Ag₄TeO₅ (P-1), ε_biax = +1% in the (010) plane | DFT (PBEsol) | atomic volume 14 Å^3/atom
HfBa₂O₄ (I4/mmm), external pressure of 8 GPa | MACE-MPA-0 (machine-learned potential) | atomic volume 16 Å^3/atom
GeAs₂CSe₅ (P3m1) | rev-vdW-DF2 | atomic volume 21 Å^3/atom
MoRuSi₄ (P4/mmm) | SevenNet-0 (machine-learned potential) | atomic volume 15 Å^3/atom
NbTaC₂ (P-6m2), ε_biax = -2.4% in the (0001) plane | PET-OMat-S (machine-learned potential) | atomic volume 11 Å^3/atom
vacancy-ordered double perovskite Rb2HfCl6 (Fm-3m) | DFT (PBE) | atomic volume 32 Å^3/atom
MgZnSn2O6 (R3), +1% biaxial strain in the (0001) plane | PET-OMat-S (machine-learned potential) | atomic volume 12 Å^3/atom
Ta₂AgLaO₇ (I-4m2), uniaxial [110] strain of -2% | DFT (PBEsol) | atomic volume 14 Å^3/atom
SiC (Pmm2) | DFT (PBEsol) | atomic volume 11 Å^3/atom; vs lab value: SiC (R3m): volume = 10.36 Å³/atom (diffraction)
Al₂CO (P-4m2) | PBE+D3(BJ) | atomic volume 11 Å^3/atom
VTiGe₂Si₂ (F222), uniaxial [100] strain of -0.8% | PET-OMAD-S (machine-learned potential) | atomic volume 14 Å^3/atom
wurtzite ZnS (P6₃mc), uniaxial [11-20] strain of -1.2% | Stillinger-Weber (force field) | atomic volume 20 Å^3/atom; vs lab value: unstrained ZnS (P63mc): volume = 19.81 Å³/atom (diffraction)
ZrHfO4 (P-4m2) | MACE-MPA-0 (machine-learned potential) | atomic volume 12 Å^3/atom
Cu₂HN (R3m) | DFT (r2SCAN) | atomic volume 10 Å^3/atom
Co₃Fe₄Mn (Pm), uniaxial [001] strain of -1.5% | DFT (PBEsol) | atomic volume 11 Å^3/atom
Ge2SbGaTe5 (P3m1), -0.5% biaxial strain in the (0001) plane | rev-vdW-DF2 | atomic volume 28 Å^3/atom
MgCdGa4O8 (F-43m), -1% uniaxial strain along [110] | GFN1-xTB (tight binding) | atomic volume 12 Å^3/atom
Zn₅CdO₆ (Pmm2), ε_biax = +1.6% in the (001) plane | DFT (PBE) | atomic volume 13 Å^3/atom
Ga5InAs6 (P3m1) | DFT (r2SCAN) | atomic volume 24 Å^3/atom
VTiSi₄ (Amm2), ε_biax = -1.2% in the (010) plane | DFT (PBEsol) | atomic volume 13 Å^3/atom
GaN (P-6m2) | DFT (r2SCAN) | atomic volume 10 Å^3/atom; vs lab value: GaN (P63mc): volume = 11.52 Å³/atom (diffraction)
ZnHg₂CdS₄ (Amm2) | Stillinger-Weber (force field) | atomic volume 24 Å^3/atom
hcp Cu (P63/mmc), -1.6% biaxial strain in the (0001) plane | MEAM (force field) | atomic volume 12 Å^3/atom; vs lab value: unstrained Cu (Fm-3m): volume = 11.79 Å³/atom (293 K, diffraction)
SnGe4Si7 (Cm) | PET-MAD-S 1.6 (machine-learned potential) | atomic volume 22 Å^3/atom
Ta2Mo4CN5 (P3m1), -2% biaxial strain in the (0001) plane | DFT (PBE) | atomic volume 10 Å^3/atom
Co₃VN (Pm-3m), ε_biax = +1% in the (001) plane | PET-OMat-S (machine-learned potential) | atomic volume 11 Å^3/atom
SnGe₂Si₂ (Cm), ε_biax = +1% in the (001) plane | DFT (r2SCAN) | atomic volume 24 Å^3/atom
MoTa (R-3m), ε_biax = +4.5% in the (0001) plane | DFT (r2SCAN) | atomic volume 18 Å^3/atom
GeSi₂N₄ (Imma), ε_biax = -0.8% in the (001) plane | DFT (PBE) | atomic volume 9 Å^3/atom
ZnCdSSe (R3m) | Stillinger-Weber (force field) | atomic volume 24 Å^3/atom
SnK₅As₃ (P2₁/c), ε_biax = +0.5% in the (001) plane | PET-OMat-S (machine-learned potential) | atomic volume 34 Å^3/atom; vs lab value: unstrained SnK5As3 (P21/c): volume = 32.29 Å³/atom (293 K, diffraction)
ZnMg₃Te₄ (P-43m), ε_biax = -2% in the (111) plane | TPSS | atomic volume 32 Å^3/atom